Simulation summary

crystal	space group	system	measured	theory	remark	result
cubic PbBaSO6	F-43m, #216	neutral vacant S site, 36-atom supercell	-	AM05	doubtful: the average over energy may be far from the value at the Fermi level itself, and can even change the other way	density of states within about 0.4 eV of the Fermi level 0.716 states/eV per atom
trigonal AlGa2As3	P3m1, #156	(11-20) face, d_slab = 8.1 Å	-	PET-MAD-S 1.6 (machine-learned potential)	-	surface energy 0.73 J/m2
monoclinic TiHfO4	P2_1, #4	(100) face, d_slab = 14.6 Å	-	AM05	-	ionization potential 7.14 eV
orthorhombic SnHfO4	Cmmm, #65	(100) face, d_slab = 13.4 Å	-	HSE06@PBE	-	electron affinity 5.53 eV
trigonal In3Ag2	P-3m1, #164	(10-10) face, d_slab = 12.4 Å	-	GGA-PBE	-	surface energy 0.56 J/m2
rhombohedral CdMgSTe	R3m, #160	(11-20) face, d_slab = 6.5 Å	-	HSE	-	computed smallest direct gap 2.851 eV
In	-	(001) film, about 11 Å thick	-	r²SCAN	-	work function 4.13 eV
molybdenite (MoS2)	P6_3/mmc, #194	Al incorporated on the Mo sublattice, sublattice concentration 1/8	-	rVV10	doubtful	computed widest gap near the Fermi level 0.578 eV
monoclinic BiSb3Se3Te3	Cm, #8	-	-	PBE+D3(BJ)	-	formation energy -0.24 eV/atom
tetragonal Na2KAsO4	I-42m, #121	(100) face, d_slab = 14.3 Å	-	r²SCAN	-	mean distance to the nearest neighbour 1.961 Å; distance between the film's outermost nuclei 13.26 Å; shortest distance between two atoms 1.675 Å
monoclinic Se2SiO6	P2_1/c, #14	-	-	SevenNet-l3i5 (machine-learned potential)	-	bulk modulus 46 GPa
BiSbTe3	R3m	sheet, 3 layers	-	PBE+D3(BJ)	-	mean distance to the nearest neighbour 3.058 Å; height between the outermost atoms 27.66 Å; mean spacing of the layers 10.10 Å
orthorhombic TiWO4	Cmmm, #65	-	-	PET-MAD-S 1.6 (machine-learned potential)	-	shear modulus (Hill average) 89.27 GPa; Young's modulus (Hill average) 238.4 GPa
trigonal Cd6SeS2Te3	P31m, #157	-	-	PW91	doubtful: it includes the strain energy of another functional's geometry	energy of mixing from Cd2STe and Cd2SeTe in the P3m1 structure -0.997 meV/atom
cubic CuMg3O4	Pm-3m, #221	Fe incorporated on the Mg sublattice, sublattice concentration 1/12	-	GGA-PBEsol	doubtful: a missing or small moment may come from starting with too little spin, or none	net spin moment of the cell 4.658 μB
rhombohedral ScGaO3	R-3, #148	-	-	GGA-PBEsol	-	shear modulus (Hill average) 82.10 GPa; Young's modulus (Hill average) 216.8 GPa; elastic constant C11 340.4 GPa; elastic constant C12 174.5 GPa; elastic constant C13 126.5 GPa; elastic constant C33 291.2 GPa
delta3-MoN	-	neutral H in an interstitial position, 32-atom supercell	-	GGA-PBE	-	largest shift of a host atom 0.114 Å
half-Heusler ZnLiN	-	Mg incorporated on the Li sublattice, sublattice concentration 1/16	-	GGA-PBE	-	lattice constant a 4.967 Å; mean distance from the doped site to its 4 nearest neighbours 2.125 Å; change in volume per atom 2.541 %
rhombohedral ZnKCsS2O6	R3m, #160	-	-	GGA-PBEsol	-	energy of mixing from Cs2ZnS2O6 and K2ZnS2O6 in the R-3m structure 8.250 meV/atom
InB2Al3N6	P1	-	-	PET-OMat-S (machine-learned potential)	-	elastic Debye temperature 745.1 K
rhombohedral LuKF4	R-3m, #166	(11-20) face, d_slab = 5.8 Å	-	HSE06@PBE	-	electron affinity 1.74 eV
trigonal GaLiS2	P3m1, #156	(11-20) face, d_slab = 15.2 Å	bulk GaLiS2 (orthorhombic Pna21): band gap = 4.15 eV (single crystal, optical absorption)	DFT-LDA	-	computed band gap 1.28 eV
GeCrTe3	-	sheet	-	GGA-PBE	-	largest spin moment on one atom 2.792 μB
hexagonal AuPt	P-6m2, #187	(11-20) face, d_slab = 8.3 Å	-	EAM (force field)	-	surface energy 0.81 J/m2
monoclinic WMo2Se3Te3	Cm, #8	-	-	DFT-LDA	doubtful	electron effective mass 0.56 m_e
WSSe	-	sheet	-	rSCAN	doubtful	electron affinity 4.05 eV
CoNi3Si8	Pmmm	-	-	r²SCAN	-	lattice constant a 3.790 Å; lattice constant b 5.315 Å; lattice constant c 7.584 Å; density 4.996 g/cm³; mean distance to the nearest neighbour 2.300 Å; mean distance from Ni to its 8 nearest neighbours 2.321 Å
AlIr	R-3m	neutral H interstitial, 32-atom cell, Al-rich	-	LAK	doubtful: it includes the strain energy of another functional's geometry	formation energy 0.98 eV
tetragonal BiMgLi2	P4/mmm, #123	-	-	RPBE	-	density of states within about 0.4 eV of the Fermi level 0.253 states/eV per atom
Cu	Fm-3m	neutral Cu vacancy, 27-atom cell	-	GGA-PBE	-	density of states within about 0.4 eV of the Fermi level 0.284 states/eV per atom
kesterite Cu2ZnSnSe4	I-4	Cd substituting for Cu (site 1 of 2), under +2.4% of biaxial strain in the (001) plane, 1 in 8	-	GGA-PBEsol	-	lattice constant a 5.802 Å; lattice constant c 11.19 Å; mean distance from the doped site to its 4 nearest neighbours 2.622 Å; change in volume per atom 2.020 %
monoclinic Sr2CN2Cl2	C2/m, #12	(010) face, d_slab = 10.6 Å	-	GGA-PBEsol	-	electron affinity 1.48 eV